{"formula": "scandium germanide (ScGe)", "sg": "Cmcm, orthorhombic", "xc": "DFT-r2SCAN", "frequency of the highest phonon mode [1/cm]": 276, "arithmetic mean of the phonon frequencies [1/cm]": 186, "ΘD from the first moment of the phonon DOS [K]": 357, "largest frequency gap in the phonon band structure [1/cm]": 0, "zero-point vibrational energy (ZPVE) [meV per atom]": 34.7, "constant-volume specific heat capacity at 298 K [J/g·K]": 0.395}
{"formula": "barium silicide (Ba3Si4)", "sg": "P4_2/mnm, tetragonal", "xc": "DFT-r2SCAN", "remark": "may be too low, without LO-TO splitting", "frequency of the highest phonon mode [1/cm]": 449}
{"formula": "calcium palladium phosphide (CaPd2P2)", "sg": "I4/mmm, tetragonal", "experiment": "Debye temperature = 278 K (single crystal, calorimetric, relaxation calorimetry)", "xc": "DFT-r2SCAN", "frequency of the highest phonon mode [1/cm]": 457, "arithmetic mean of the phonon frequencies [1/cm]": 181, "ΘD from the first moment of the phonon DOS [K]": 348, "largest frequency gap in the phonon band structure [1/cm]": 133, "zero-point vibrational energy (ZPVE) [meV per atom]": 33.8, "constant-volume specific heat capacity at 298 K [J/g·K]": 0.366}
{"formula": "silver bismuth oxide (Ag2BiO3)", "sg": "Pnn2, orthorhombic", "xc": "DFT-r2SCAN", "frequency of the highest phonon mode [1/cm]": 520, "maximum longitudinal phonon frequency at the Gamma point [1/cm]": 516, "arithmetic mean of the phonon frequencies [1/cm]": 225, "ΘD from the first moment of the phonon DOS [K]": 432, "largest frequency gap in the phonon band structure [1/cm]": 49, "zero-point vibrational energy (ZPVE) [meV per atom]": 41.8}